Experimentally, Tl4PbTe3 (I4/mcm) has a band gap of 0.19 eV (tetragonal, single crystal, ellipsometry / UV-vis diffuse reflectance). We ran r²SCAN0 on Tl4PbTe3 (I4/mcm) and found that its theoretical band-gap energy is 1.22 eV.